Crystal & Symmetry & System & Method & Remark & Result & expt. \\
\hline
Ag & Fm-3m & +4.5% shear strain between [110] and [001] & r²SCAN & - & electron-phonon coupling constant λ 0.142; electronic MFP λ$_e$ (T = 300 K) 49.11 nm & unstrained Ag (Fm-3m): electron–phonon coupling constant = 0.1 (empirical, from tunnelling, Tc and specific heat) \\
AlCNb$_2$ MAX phase & - & under biaxial strain of -4.5% in the (10-10) plane & GGA-PBEsol & - & electron-phonon coupling constant λ 0.322; electronic MFP λ$_e$ (T = 300 K) 10.44 nm & - \\
rock-salt tin arsenide & - & at a pressure of 4.5 GPa & r²SCAN & - & electron-phonon coupling constant λ 0.424; electronic MFP λ$_e$ (T = 300 K) 14.29 nm & SnAs (Fm-3m) at ambient pressure: electron–phonon coupling constant = 0.62 (by McMillan's formula, from transport and heat capacity measurements) \\
molybdenum phosphide (MoP) & P-6m2 & uniaxially strained by +1.5% along [1-100] & r²SCAN & - & electron-phonon coupling constant λ 0.280; electronic MFP λ$_e$ (T = 300 K) 10.27 nm & - \\
AuGa2 & Fm-3m & at 10 GPa & GGA-PBEsol & doubtful & electron-phonon coupling constant λ 0.476 & AuGa2 (fluorite, Fm-3m) at ambient pressure: electron–phonon coupling constant = 0.442 (single crystal, by McMillan's formula, from measured Tc, assuming mu* = 0.1) \\
CsCl-type ruthenium aluminide & - & at a pressure of 2.5 GPa & r²SCAN & - & electron-phonon coupling constant λ 0.383; electronic MFP λ$_e$ (T = 300 K) 9.043 nm & - \\
rock-salt lanthanum monoselenide & Fm-3m & - & GGA-PBEsol & - & electron-phonon coupling constant λ 0.370; electronic MFP λ$_e$ (T = 300 K) 6.864 nm & electron–phonon coupling constant = 0.42 (by McMillan's formula, quoted in Table S2 with specific-heat data) \\
Li & Im-3m & - & r²SCAN & - & electron-phonon coupling constant λ 0.431; electronic MFP λ$_e$ (T = 300 K) 12.93 nm & Li (phase not stated): electron–phonon coupling constant = 0.25 (point-contact (transport-like) lambda, free-electron model, point-contact spectroscopy) \\
barium monosilicide (BaSi) & Cmcm & - & GGA-PBEsol & doubtful & electron-phonon coupling constant λ 0.217; electronic MFP λ$_e$ (T = 300 K) 8.073 nm & - \\
ZrAl3 & Pm-3m & on the lattice of ZrIr3 & GGA-PBEsol & doubtful & electron-phonon coupling constant λ 0.291 & - \\
rock-salt tantalum carbide & - & - & r²SCAN & - & electron-phonon coupling constant λ 0.978; electronic MFP λ$_e$ (T = 300 K) 3.635 nm & electron–phonon coupling constant = 0.62 \\
tantalum phosphide (TaP) & P6$_3$/mmc & in the VP lattice & r²SCAN & doubtful & electron-phonon coupling constant λ 0.288 & - \\